Calculated properties

[r²SCAN] LuLi3Br6 in C2: a = 6.853 angstrom, cell length b = 11.80 angstrom, lattice parameter c = 6.844 angstrom
[r²SCAN] SnFe2Ta in Fm-3m, Sb substituting for Sn (Sb(Sn)), 1 in 8 (remark: not the ground state): a = 6.186 angstrom, average nearest-neighbor distance at the 8-coordinate dopant site = 2.659 angstrom, change in cell volume per atom = -0.400 %
[r²SCAN] ScAsTe in P4/nmm: a = 3.910 angstrom, lattice parameter c = 8.770 angstrom
[r2SCAN+D3(BJ)] Ga4In4S3Se5 in P3m1: a = 3.819 angstrom, lattice parameter c = 32.60 angstrom
[rVV10] Pd3Zr2Te10 in P-1: a = 4.061 angstrom, cell length b = 9.038 angstrom, lattice parameter c = 12.30 angstrom
[r²SCAN] Sr2SbBr in R-3m: a = 4.804 angstrom, lattice parameter c = 22.26 angstrom
[r²SCAN] Zn2MgSe3 in I-4m2: a = 4.066 angstrom, lattice parameter c = 17.34 angstrom
[r²SCAN] Cu3AsS4 in P-43m, Bi substituting for As (Bi(As)), 1 in 4: a = 5.306 angstrom, average nearest-neighbor distance at the 4-coordinate dopant site = 2.631 angstrom, change in cell volume per atom = 2.873 %
[r²SCAN] PtAuAg2 in R-3m: a = 2.837 angstrom, lattice parameter c = 28.73 angstrom, ρ_calc = 15.12 g/cm^3, average nearest-neighbor distance ⟨dNN⟩ = 2.837 angstrom, shortest interatomic distance d_min = 2.837 angstrom
[r²SCAN] Ti2O3 in Immm, Zr substituting for Ti, 25% Zr: a = 3.024 angstrom, cell length b = 4.023 angstrom, lattice parameter c = 9.241 angstrom, average nearest-neighbor distance at the 6-coordinate dopant site = 2.128 angstrom, change in cell volume per atom = 7.058 %
[r²SCAN] NbTa3K4O12 in Im-3m: a = 7.983 angstrom
[r²SCAN] Ga2NiFe in P4/mmm, Si substituting for Ga (Si(Ga)), 1 in 16: a = 4.000 angstrom, lattice parameter c = 2.910 angstrom, average nearest-neighbor distance at the 8-coordinate dopant site = 2.411 angstrom, change in cell volume per atom = -0.649 %
[r²SCAN] Au3Pd3Mg in P63/m, Ag substituting for Pd (Ag(Pd)), 1 in 12: a = 7.488 angstrom, lattice parameter c = 4.721 angstrom, average nearest-neighbor distance at the 12-coordinate dopant site = 2.863 angstrom, change in cell volume per atom = 0.589 %
[HSE] monoclinic Y2O3 in C2/m: a = 13.94 angstrom, cell length b = 3.480 angstrom, lattice parameter c = 8.593 angstrom [measured: a = 13.892, b = 3.494, c = 8.614 Å (synchrotron powder XRD, on the paper's own axes)]
[r²SCAN] Sc4BBrCl4 in C2/m: a = 16.09 angstrom, cell length b = 3.610 angstrom, lattice parameter c = 7.614 angstrom, ρ_calc = 3.189 g/cm^3, average nearest-neighbor distance ⟨dNN⟩ = 2.485 angstrom, lattice angle β of the conventional cell = 103.9 degrees
[HSE] TlLiSSe in I212121: a = 5.806 angstrom, cell length b = 5.945 angstrom, lattice parameter c = 11.75 angstrom